crystal & space group & system & method & result & experiment \\
\hline
C18H12 & C2/c & at 1 GPa & HSE06+D3 & calculated minimum direct band gap 3.179 eV; harmonic average of the effective mass of holes over crystal directions 1.679 m0 & C18H12 (C2/c) at ambient pressure: optical gap = 3.3 eV (20 K, transmission EELS) \\
orthorhombic beryllium silicon nitride & - & -1% (010) biaxial strain & DD-r2SCANH & calculated minimum direct band gap 7.635 eV & - \\
Ba2InO3F & P4/nmm & - & r²SCAN & calculated minimum direct band gap 3.483 eV & - \\
monoclinic AuIrS$_{4}$ & P2/m & - & r²SCAN & calculated minimum direct band gap 0.974 eV & - \\
ferroelectric orthorhombic zirconium dioxide & - & [010], [100] shear strain component = +1.5% & GGA-PBEsol & calculated minimum direct band gap 3.954 eV & unstrained ZrO2 (monoclinic, P21/c): smallest direct gap = 5.3 eV (electron energy loss spectroscopy) \\
orthorhombic ordered MgS$_{0.25}$Se$_{0.75}$ & Pmm2 & - & GW (G0W0 from PBE) & calculated minimum direct band gap 4.194 eV & - \\
monoclinic SrN$_{6}$ & P2$_{1}$/m & uniaxially strained by +0.5% along [100] & HSE & calculated minimum direct band gap 5.191 eV; optical transition energy (median) 7.117 eV & - \\
C18H8N4S2 & C2/m & - & r2SCAN+D3(BJ) & calculated minimum direct band gap 0.829 eV & - \\
Y4AlSiNO8 & P21/c & - & BLYP & calculated minimum direct band gap 4.183 eV & - \\
rhombohedral CrF$_{6}$ (chromium hexafluoride) & R$\bar{3}$ & +1.5% (11$\bar{2}$0) biaxial strain & HSE & calculated minimum direct band gap 3.457 eV & - \\
rhombohedral Te$_{2}$As$_{2}$Se & R$\bar{3}$m & - & HSE06+D3(BJ) & calculated minimum direct band gap 0.847 eV & - \\
tetragonal CTe$_{2}$ (carbon ditelluride) & P4$_{2}$/mnm & - & MGGAC & calculated minimum direct band gap 1.840 eV & - \\
orthorhombic GeSi$_{5}$ & C222 & (001) plane strained biaxially by +3%, remaining dimensions unchanged & PBE0 & calculated minimum direct band gap 1.641 eV & - \\
triclinic C$_{8}$H$_{8}$O$_{2}$Te$_{2}$ & P$\bar{1}$ & - & r2SCAN+D3(BJ) & calculated minimum direct band gap 0.581 eV & - \\
trigonal ZnBr$_{2}$ (zinc bromide) & P$\bar{3}$m1 & - & HSE & calculated minimum direct band gap 4.300 eV & - \\
ScTlS2 & R-3m & - & HISS & calculated minimum direct band gap 3.082 eV; harmonic average of the effective mass of holes over crystal directions 0.317 m0 & - \\
monoclinic Ag$_{2}$CuFr$_{3}$P$_{2}$ & C2/m & - & r²SCAN & calculated minimum direct band gap 1.518 eV & - \\
monoclinic PtSe$_{2}$ (platinum diselenide) & P2$_{1}$/c & - & HSE12 & calculated minimum direct band gap 2.281 eV & - \\
tetragonal MgTiO$_{3}$ (magnesium titanate) & P4mm & - & GW (G0W0 from PBE) & calculated minimum direct band gap 5.075 eV & MgTiO3 (R-3): band gap = 3.7 eV (298 K) \\
Cu4Ge2TeSSe4 & Cm & -1% biaxial strain in the (010) plane & HSE & calculated minimum direct band gap 0.962 eV; ΔE vs. the undeformed cell 1.541 meV per atom; mean in-plane normal stress in the tension-positive convention -1.207 GPa & - \\
rhombohedral Al$_{2}$CaP$_{2}$ & R$\bar{3}$m & - & r²SCAN & calculated minimum direct band gap 1.972 eV & - \\
tetragonal Sc$_{3}$O$_{4}$Br & P4/mmm & constrained to the Lu$_{3}$O$_{4}$Br lattice & HSE & calculated minimum direct band gap 3.567 eV; c$_{11}$ 173.3 GPa; c$_{12}$ 61.41 GPa; c$_{13}$ -4.96 GPa; c$_{33}$ 64.92 GPa; c$_{44}$ -83.17 GPa & - \\
tetragonal ZrSi$_{5}$C$_{6}$ & P$\bar{4}$m2 & - & HSE & calculated minimum direct band gap 1.556 eV & - \\
orthorhombic ordered Hf$_{0.75}$Ti$_{0.25}$O$_{2}$ & Pmmm & at p = 4.5 GPa & r2SCAN+rVV10 & calculated minimum direct band gap 2.115 eV & - \\